| formula | space group | case | functional | remark | calculated band gap [eV] | experimental value |
|---|---|---|---|---|---|---|
| MoRuNi₂ intermetallic | I-4m2 | - | HSE06 | - | 0.0 | - |
| Mg2GeSiAs4 | I-42m | - | HSE06 | - | 0.5 | - |
| N | P6₃/mmc | at 1 GPa | AK13 | - | 7.8 | N2 (Pa-3): optical gap 8.5 eV (film, 6 K, VUV absorption) |
| Hf₂WAl₃ intermetallic | R-3m | - | PBEsol | - | 0.0 | - |
| CrB-type YGe | - | +3.6% shear strain between [010] and [100] | HSE06 | - | 0.0 | unstrained YGe (Cmcm): band gap 0 eV (metallic, no gap) |
| zinc-blende CdTe | - | +1.5% shear strain between [001] and [110] | PBEsol | - | 0.6 | unstrained CdTe (F-43m): band gap 1.45 eV (298 K) |
| GaB2NSb2 | P3m1 | - | PBEsol | - | 0.0 | - |
| ZnTe | F-43m | at 4 GPa | DD-r2SCANH | - | 2.9 | ZnTe (cubic, F-43m) at ambient pressure: band gap 2.26 eV (300 K) |
| nickel cobalt sulfide (NiCoS₂) | P-4m2 | - | r2SCAN+SOC | not the ground state | 0.0 | - |
| SrCaPb2TeSe3 | Pm | - | PBEsol | - | 1.3 | - |
| AuZnAl₄ intermetallic | I4₁/amd | - | HSE06 | - | 0.0 | - |
| mercury indium lead bromide (HgIn₂PbBr₄) | C2/m | - | evGW0@r2SCAN | - | 2.2 | - |
| ordered HfTa₁.₅Nb₀.₅C₃ | P-3m1 | - | r2SCAN | - | 0.0 | - |
| α-SnS | Pnma | -1.5% uniaxial strain along [010] | HSE06 | - | 1.3 | unstrained SnS (Pnma): band gap 1.09 eV (300 K, indirect) |
| francium lithium mercury telluride (FrLiHgTe₂) | I-4m2 | - | vdW-DF-cx | - | 0.6 | - |
| CaTeF₆ | C2/m | - | DD-RSH-CAM | - | 8.7 | - |
| barium indium oxide (Ba₃In₂O₆) | I4/mmm | - | r2SCAN+D3(BJ) | - | 1.4 | band gap 2.8 eV (tetragonal, powder) |
| NaLiAg2HfS4 | P-42m | - | evGW0@r2SCAN | - | 3.1 | - |
| rhombohedral double perovskite Ba₂BiTaO₆ | - | -1% biaxial strain in the (10-10) plane | GLLB-SC | doubtful: the cells may differ in a second way, such as a distortion that only some of them made, so their differences needn't come from the stated change | 4.2 | Ba2BiTaO6 (R-3): band gap 3.2 eV (film, 40 nm, optical absorption) |
| calcium magnesium selenide (CaMgSe₂) | P4/mmm | -1% biaxial strain in the (100) plane | HSE06 | - | 2.1 | - |
| lead cadmium telluride (Pb₆CdTe₇) | I4/mmm | - | PBEsol | - | 0.4 | - |
| rubidium sodium magnesium oxide (RbNaMgO₂) | C2/c | at 5 GPa | HSE12 | - | 5.2 | - |
| scandium tungsten selenide (Sc₃W₂Se) | Immm | - | HSE06 | - | 0.0 | - |
| titanium tungsten niobium carbide (TiW₂Nb₃C₃) | R3 | - | PBEsol | - | 0.0 | - |